Calculated properties

trigonal Mo4SSe3Te4 in P3m1 (+0.8% biaxial strain parallel to (0001)) was studied in PBE+D3(BJ), where its lattice constant a equals 3.389 Å, its lattice constant c equals 26.16 Å, its density equals 7.425 g/cm³, its mean distance to the nearest neighbour equals 2.592 Å, its shortest distance from Se to its first shell of neighbours equals 2.541 Å and its longest distance from Se to its first shell of neighbours equals 2.550 Å.

Within rev-vdW-DF2, tetragonal Fe3SSe2 in P4/nmm (-0.8% biaxial strain parallel to (001)) is found to have a lattice constant a of 3.596 Å, a lattice constant c of 15.97 Å, a density of 5.750 g/cm³, a mean distance to the nearest neighbour of 2.227 Å, a shortest distance from Fe to its first shell of neighbours of 2.154 Å and a longest distance from Fe to its first shell of neighbours of 2.543 Å.

orthorhombic WTiO4 in Cmmm (under 2 GPa pressure) was studied in PBEsol, where its lattice constant a equals 6.606 Å, its lattice constant b equals 6.832 Å, its lattice constant c equals 2.827 Å, its density equals 7.696 g/cm³, its mean distance to the nearest neighbour equals 1.962 Å and its shortest distance from W to its first shell of neighbours equals 1.948 Å.

A sheet of Sb2Te3 was studied in PBEsol, where its lattice constant a equals 4.222 Å, its lattice constant b equals 10.43 Å, its mean distance to the nearest neighbour equals 2.903 Å and its height between the outermost atoms equals 6.477 Å.

Within r2SCAN, pyrochlore Y2Ge2O7 in Fd-3m (+2.4% uniaxial strain along [111]) is found to have a lattice constant a of 9.965 Å, a density of 5.844 g/cm³, a mean distance to the nearest neighbour of 1.978 Å, a shortest distance from Ge to its first shell of neighbours of 1.902 Å, a longest distance from Ge to its first shell of neighbours of 1.952 Å and a mean transverse strain of -0.617 %.

tetragonal CsRb2Mn2F7 in I4/mmm was studied in PBE+U, where its lattice constant a equals 4.350 Å and its lattice constant c equals 22.84 Å.

Within PBEsol, rhombohedral MnCo3PbGa3 in R3 (-1% biaxial strain parallel to (0001)) is found to have a lattice constant a of 6.690 Å, a lattice constant c of 8.510 Å, a density of 9.788 g/cm³, a mean distance to the nearest neighbour of 2.428 Å, a shortest distance from Pb to its first shell of neighbours of 2.589 Å and a longest distance from Pb to its first shell of neighbours of 3.076 Å.

orthorhombic Li2CoGe2O6 in Fdd2 was studied in PBE+U, where its lattice constant a equals 7.552 Å, its lattice constant b equals 19.77 Å and its lattice constant c equals 7.477 Å.

Within PBEsol, monoclinic AuCo2BiO4 in C2/m (-1% biaxial strain parallel to (001)) is found to have a lattice constant a of 13.05 Å, a lattice constant b of 2.924 Å, a lattice constant c of 4.989 Å, a density of 10.32 g/cm³, a mean distance to the nearest neighbour of 2.005 Å and a shortest distance from Bi to its first shell of neighbours of 2.322 Å.

tetragonal Pb2ZrNbO6 in P4/mmm was studied in PBEsol, where its lattice constant a equals 4.086 Å, its lattice constant c equals 8.165 Å, its density equals 8.461 g/cm³, its mean distance to the nearest neighbour equals 2.194 Å, its shortest distance from O to its first shell of neighbours equals 1.985 Å and its longest distance from O to its first shell of neighbours equals 2.097 Å.

In the lab, VMn2Al (Fm-3m) shows a = 5.897 Å. Heusler VMn2Al was studied in PBE (remark: doubtful), where its lattice constant a equals 5.811 Å, its density equals 6.356 g/cm³ and its mean distance to the nearest neighbour equals 2.516 Å.

As measured, RuSi (Pm-3m) at ambient pressure has a = 2.913 Å (powder). As measured, RuSi (β, B2, Pm-3m) at ambient pressure has a density of 8.5 g/cm³. Within PBE, CsCl-type RuSi in Pm-3m (under 12 GPa pressure) is found to have a lattice constant a of 2.898 Å, a density of 8.814 g/cm³, a mean distance to the nearest neighbour of 2.510 Å, a shortest distance from Si to its first shell of neighbours of 2.510 Å, a longest distance from Si to its first shell of neighbours of 2.510 Å and a change in volume of -4.203 %.

tetragonal Eu5Ga2B8 in P4/mbm was studied in PBE+U, where its lattice constant a equals 7.392 Å and its lattice constant c equals 9.389 Å.

As measured, unstrained Mn3Ir (L12 (AuCu3 type), Pm-3m) has a density of 11070 kg/m³. Mn3Ir in P63/mmc (+1.5% uniaxial strain along [1-100]) was studied in PBE, where its lattice constant a equals 5.219 Å, its lattice constant c equals 4.029 Å, its density equals 12.61 g/cm³, its mean distance to the nearest neighbour equals 2.460 Å, its shortest distance from Mn to its first shell of neighbours equals 2.418 Å and its longest distance from Mn to its first shell of neighbours equals 2.784 Å.

Within PBEsol, FeCo3PtNi3 in P-4m2 (-0.8% uniaxial strain along [001]) is found to have a lattice constant a of 3.585 Å, a lattice constant c of 6.919 Å, a density of 11.28 g/cm³, a mean distance to the nearest neighbour of 2.470 Å, a shortest distance from Pt to its first shell of neighbours of 2.532 Å and a longest distance from Pt to its first shell of neighbours of 2.535 Å.

Within PBE, tetragonal Ba2FeNbO6 in P4/mmm (+3% biaxial strain parallel to (001)) is found to have a lattice constant a of 4.161 Å, a lattice constant c of 8.214 Å, a density of 6.065 g/cm³, a mean distance to the nearest neighbour of 2.188 Å, a shortest distance from Nb to its first shell of neighbours of 1.950 Å and a longest distance from Nb to its first shell of neighbours of 2.080 Å.

Within r2SCAN, cubic RbLiSe in F-43m is found to have a lattice constant a of 7.368 Å, a density of 2.846 g/cm³ and a mean distance to the nearest neighbour of 3.190 Å.

PbRuO3 in Pm-3m (at 5 GPa) was studied in PBE, where its lattice constant a equals 3.946 Å, its density equals 9.631 g/cm³, its mean distance to the nearest neighbour equals 2.136 Å, its shortest distance from Ru to its first shell of neighbours equals 1.973 Å, its longest distance from Ru to its first shell of neighbours equals 1.973 Å and its change in volume equals -2.858 %.

rhombohedral NaLuCo6O8 in R-3 was studied in PBE+U, where its lattice constant a equals 8.002 Å and its lattice constant c equals 9.743 Å.

Within PBE+U, orthorhombic CoTeO3 in Pnma is found to have a lattice constant a of 6.057 Å, a lattice constant b of 7.570 Å and a lattice constant c of 5.389 Å.

When MgCu2 (C15, Fd-3m) at ambient pressure is measured, a = 7.034 Å. When MgCu2 (Fd-3m) at ambient pressure is measured, the density is 5.7924 g/cm³ (single crystal, 200 K). Within PBEsol, MgCu2 in Fd-3m (at 10 GPa) is found to have a lattice constant a of 6.760 Å, a density of 6.511 g/cm³, a mean distance to the nearest neighbour of 2.527 Å, a shortest distance from Cu to its first shell of neighbours of 2.390 Å, a longest distance from Cu to its first shell of neighbours of 2.390 Å and a change in volume of -7.651 %.

trigonal In2BAs3 in P3m1 (+2% biaxial strain parallel to (0001)) was studied in PBE, where its lattice constant a equals 4.150 Å, its lattice constant c equals 10.07 Å, its density equals 5.144 g/cm³, its mean distance to the nearest neighbour equals 2.406 Å, its shortest distance from In to its first shell of neighbours equals 2.615 Å and its longest distance from In to its first shell of neighbours equals 2.667 Å.

Within PBEsol, trigonal TaMo2N3 in P-3m1 is found to have a lattice constant a of 2.855 Å, a lattice constant c of 17.10 Å, a density of 11.41 g/cm³, a mean distance to the nearest neighbour of 2.173 Å, a shortest distance from Ta to its first shell of neighbours of 2.190 Å and a longest distance from Ta to its first shell of neighbours of 2.195 Å.

tetragonal Sr2HfTiO6 in P4/mmm was studied in PBE, where its lattice constant a equals 4.065 Å, its lattice constant c equals 8.055 Å, its density equals 6.208 g/cm³, its mean distance to the nearest neighbour equals 2.152 Å, its shortest distance from Hf to its first shell of neighbours equals 2.032 Å and its longest distance from Hf to its first shell of neighbours equals 2.099 Å.